Simulation summary

We ran DFT-PBEsol on K₃CdB₅O₁₀ (P2₁/c) (remark: it relaxed far from the starting structure) and found that its unit-cell parameter a is 7.561 Å, its cell parameter along the b axis is 19.304 Å, its unit cell dimension c is 8.430 Å and its β is 118.49 degrees. We ran DFT-PBE on K₂ReH₉ (P-62m) and found that its unit-cell parameter a is 9.601 Å and its unit cell dimension c is 5.608 Å. Experimentally, it has a = 9.61, c = 5.51 Å (single crystal, X-ray diffraction). We ran vdW-DF3-opt2 on YB₄ (P4/mbm) and found that its unit-cell parameter a is 7.078 Å and its unit cell dimension c is 4.004 Å. Experiment gives it a = 7.111 Å (UB4 type, single crystal, 298 K). When Pt2B (P63/mmc) is calculated with rVV10, the unit-cell parameter a is 2.973 Å and the unit cell dimension c is 10.495 Å. We ran DFT-r2SCAN on RTP (RbTiO(PO₄)) and found that its unit-cell parameter a is 12.976 Å, its cell parameter along the b axis is 6.524 Å and its unit cell dimension c is 10.545 Å. Experiment gives RbTiO(PO4) (Pna21) a = 12.995, b = 6.518, c = 10.582 Å (diffraction, on the paper's own axes). When Li₂Mo₂O₅(SeO₃)₂ (Pmn2₁) is calculated with HSE06+D3, the unit-cell parameter a is 8.201 Å, the cell parameter along the b axis is 16.469 Å and the unit cell dimension c is 19.017 Å. We ran RPBE on B1 SrTe and found that its unit-cell parameter a is 6.816 Å. Measurements on SrTe (Fm-3m) find a = 6.659 Å (powder, X-ray diffraction). When A15 Nb3Pb (Pm-3n) is calculated with revPBE+D3, the unit-cell parameter a is 5.270 Å. In the lab, it shows a = 5.27 Å (Cr3Si type).